DFT results

According to HSE06 hybrid DFT, cerium oxychloride in No. 129 has a largest spin moment on one atom of 0.979 μB.
At the PBE0@PBE level, γ-GaSe in R3m (+2% biaxial strain in the (0001) plane, other dimensions held) (remark: doubtful: the step to a band edge, which was taken from another method's bands, may not hold here) shows a calculated band gap of 1.4 eV. Measurements on unstrained GaSe (R3m) find a band gap of 2.1 eV (Photoluminescence).
According to MEAM (force field), Ni9Fe2Mn in No. 164 (-0.75% biaxial strain in the (0001) plane) has an energy relative to the unstrained cell of 1.436 meV/atom and a mean in-plane stress, positive in tension of -2.784 GPa.
At the PET-OMAD-S (machine-learned potential) level, CaB6 in Pm-3m shows a bulk modulus of 142 GPa. When it is measured, the bulk modulus is 170 GPa (powder, synchrotron XRD in a diamond anvil cell at room temperature).